Calculated properties

crystal  space group  case  method  remark  result  measured
tetragonal K1 Sb1 Te2  P4mm, No. 99  -  r2SCAN meta-GGA  -  lowest Γ-point phonon frequency excluding acoustic modes (imaginary reported as negative) -106.8 cm-1  -
monoclinic Br6 P1 Rb1  C2/m, No. 12  (001) in-plane biaxial strain of +3%, no out-of-plane cell relaxation  HSE06 hybrid DFT  -  lowest Γ-point phonon frequency excluding acoustic modes (imaginary reported as negative) 17.10 cm-1  -
orthorhombic Mg2 S2 Se1 Zn1  Cmc2_1, No. 36  -  PET-OMAD-S+D3(BJ) (machine-learned potential)  -  bulk elastic modulus 61 GPa  -
Cd2Si2P3As  C2  -  DFT (PBEsol)  -  volume per atom 22 Å³/atom  -
Ga4N3As  P3m1  +1.5% biaxial strain in the (10-10) plane  r2SCAN meta-GGA  -  electron-phonon coupling strength λ 0.247; mean free path of electrons at 300 K 22.30 nm  -
rhombohedral LiNbO3  R3c, No. 161  -1% (11-20) biaxial strain  r2SCAN meta-GGA  -  lowest Γ-point phonon frequency excluding acoustic modes (imaginary reported as negative) 156.3 cm-1  -
tetragonal Cu3 Ru2  I4/mmm, No. 139  -  HSE06 hybrid DFT  -  density of states within about 0.2 eV of the Fermi energy 0.587 states/eV per atom  -
body-centered cubic Nb  -  +2% (001) biaxial strain  DFT (PBEsol)  -  (ρλ)_ab 3.978 10⁻¹⁶ Ω m²; c-axis resistivity–mean free path product 3.761 10⁻¹⁶ Ω m²; E(ε) − E(0) 9.797 meV/atom; half-trace of the in-plane stress tensor (compression negative) 3.780 GPa  -
hexagonal Bi1 Cu1 Sr1  P-6m2, No. 187  -  HSE06 hybrid DFT  -  E_f -0.6 eV/atom  -
RbPbTlBr6  P312  +0.75% biaxial strain in the (11-20) plane  HSE06 hybrid DFT  -  computed band gap 2.2 eV  -
tetragonal Cu1 Ni2 Sn1  I4/mmm, No. 139  +1% (001) biaxial strain  SCAN+rVV10  -  volume per atom 13 Å³/atom  unstrained Cu1 Ni2 Sn1 (Fm-3m): volume 13.05 Å³/atom (diffraction)
cubic Nb1 Ta1 V4  F-43m, No. 216  -  r2SCAN meta-GGA  doubtful  electron-phonon resistivity at 300 K 116 μΩ·cm  -
tetragonal S3 Se1 Zn4  P-4m2, No. 115  -  HSE06 hybrid DFT  -  computed band gap 3.0 eV  -
tetragonal C1 Si1  P4_2/mnm, No. 136  -  rev-vdW-DF2  -  lowest Γ-point phonon frequency excluding acoustic modes (imaginary reported as negative) 139.9 cm-1  -
rhombohedral Li1 P1 Sn1  R-3m, No. 166  -  r2SCAN meta-GGA  -  E_f -0.4 eV/atom  -
Al7NP6  I-4m2  -  DFT (PBEsol)  without LO-TO splitting  highest optical phonon frequency at Γ 518 cm-1  -
tetragonal Al1 H1 O3 Sr2  I4mm, No. 107  -3% (110) biaxial strain  r2SCAN+rVV10  -  E(ε) − E(0) 20.24 meV/atom; half-trace of the in-plane stress tensor (compression negative) -8.999 GPa  -
alpha-Bi2SeO5  -  +1.5% (001) biaxial strain  rVV10  -  computed band gap 2.7 eV  -
tetragonal Hf1 O4 Ti1  I4_1md, No. 109  +1.2% strain applied along the [001] axis  DFT (PBEsol)  -  volume per atom 11 Å³/atom  -
orthorhombic Ge1 Ti1 Zr1  Pmm2, No. 25  -  WC  doubtful: it includes the strain energy of another functional's geometry  E_f -0.6 eV/atom  -
cubic Ge3 Ni4 Sn5  P-43m, No. 215  +0.8% strain applied along the [001] axis  DFT (PBEsol)  without LO-TO splitting  highest optical phonon frequency at Γ 218 cm-1  -
Co7Al2  P-3m1  -  DFT-LDA  -  density of states within about 0.2 eV of the Fermi energy 1.477 states/eV per atom; electron spin polarization in an energy window around EF -72.59 %; largest on-site spin moment 1.541 Bohr magnetons  -
tetragonal Cu1 Ir1 Ni1  I4mm, No. 107  P = 10 GPa  PET-OMat-S (machine-learned potential)  -  lowest Γ-point phonon frequency excluding acoustic modes (imaginary reported as negative) 149.0 cm-1  -
tetragonal As1 Mg1 Pd5  P4/mmm, No. 123  -  MACE-MPA-0 (machine-learned potential)  -  lowest Γ-point phonon frequency excluding acoustic modes (imaginary reported as negative) 82.57 cm-1  -